First-principles data

r²SCAN predicts that AlBAs₂ [P4̄m2, no. 115] (+1.5% (001) biaxial strain) has a volume of 18.4 Å³ per atom. LDA gives Rb₂Ca₂SbBi [P4mm, no. 99] (under uniaxial strain of -1.5% in the [100] direction) a volume of 38.2 Å³ per atom. HSE gives BeTe [F-43m] (+1.5% uniaxial strain along [001]) a calculated smallest direct gap of 4.457 eV. Measurements on unstrained BeTe (zinc blende, F-43m) find a smallest direct gap of 4.1 eV (300 K, optical reflection). GGA-PBEsol predicts that ordered Ti₀.₇₅Hf₀.₂₅Al₂ [P3m1, no. 156] has a formation energy of -0.36 eV per atom. LDA gives CaScZn₄ [F4̄3m, no. 216] (lattice parameters set to CaYZn₄ values) a density of states within about 0.2 eV of the Fermi level of 0.506 states/eV per atom. BLYP predicts that MgCu2SiSeTe3 [Cm] (+1.5% biaxial strain in the (001) plane) has a volume of 29.1 Å³ per atom. GGA-PBEsol predicts that Cs₂KMoI₆ [Fm3̄m, no. 225] has a largest spin moment on one atom of 2.335 μB. HSE predicts that ScFeO₃ [Amm2, no. 38] (remark: not the ground state) has a calculated band gap of 2.65 eV. PBEsol+DMFT predicts that Sr₂CuO₃ [Immm, no. 71] has a largest lasting moment of a d shell in the paramagnet of 0.138 μB, a largest instantaneous moment of a d shell of 0.761 μB and a mass enhancement of the quasiparticles of 1.613. MVS predicts that B2 FeSi ((001) biaxial strain, ε∥ = +3%, ε⊥ = 0) (remark: doubtful) has a density of states within about 0.2 eV of the Fermi level of 0.447 states/eV per atom and a mean Fermi velocity of 1.618 10⁵ m/s. HISS+SOC predicts that D022 TaAl3 [I4/mmm] has a volume of 15.5 Å³ per atom. In experiments on it, the volume is 15.75 Å³/atom (293 K, diffraction). PET-OMAD-S (machine-learned potential) predicts that La₂Ge₂Se [R3̄m, no. 166] (remark: without LO-TO splitting) has a highest zone-center phonon of 201 cm⁻¹. PBEsol+D3(BJ) gives Ca2Ag3Ga [Cm] (remark: doubtful: it includes the strain energy of another functional's geometry) a formation energy of -0.32 eV per atom. GGA-PBEsol predicts that Li₂SnN₂ [P3̄m1, no. 164] has a calculated band gap of 2.00 eV. GFN1-xTB (tight binding) predicts that 2H-WS2 [P63/mmc] (+2.25% uniaxial strain along [11-20]) has a calculated smallest direct gap of 1.988 eV. Measurements on unstrained WS2 (P63/mmc) find a smallest direct gap of 1.97 eV (spectroscopic ellipsometry). r²SCAN gives TiPdCu₂ [Pmmn, no. 59] a formation energy of -0.32 eV per atom. r²SCAN gives RbScTe₂ [P6₃/mmc, no. 194] (-0.8% (0001) biaxial strain) a lowest optical phonon at the zone centre (negative if imaginary) of 32.04 cm⁻¹, a mean electronic relative permittivity of 6.959 and a long-wavelength refractive index (mean over directions) of 2.638. HSE gives In₄AlAs₄Sb [R3m, no. 160] a volume of 28.6 Å³ per atom. r²SCAN gives V₆CO₂ [P3̄1m, no. 162] (lattice parameters set to Ti₆CO₂ values) (remark: doubtful) a resistivity from phonons at 300 K (in the basal plane) of 206.4 μΩ cm, a resistivity from phonons at 300 K (along c) of 82.57 μΩ cm, an electron-phonon coupling constant λ of 1.255 and an electrons' mean free path at 300 K of 0.957 nm. r2SCAN+SOC predicts that GaAl3AsSb3 [P3m1] has a formation energy of -0.28 eV per atom. HSE predicts that MoPt₂Ag [P4/mmm, no. 123] (remark: without LO-TO splitting) has a highest zone-center phonon of 237 cm⁻¹. HSE predicts that Ag2CdSnSe4 [I-42m] has a calculated band gap of 0.77 eV. PET-OMAD-S (machine-learned potential) gives Cs3RbNa2Sb2 [P3m1] a shear modulus (Hill average) of 7.26 GPa, a Young's modulus (Hill average) of 18.13 GPa, an elastic constant C11 of 24.18 GPa, an elastic constant C12 of 8.41 GPa, an elastic constant C13 of 6.96 GPa and an elastic constant C33 of 17.00 GPa. EAM (force field) predicts that Pt₄Pd₃Au₅ [Cm, no. 8] has a bulk modulus of 196 GPa.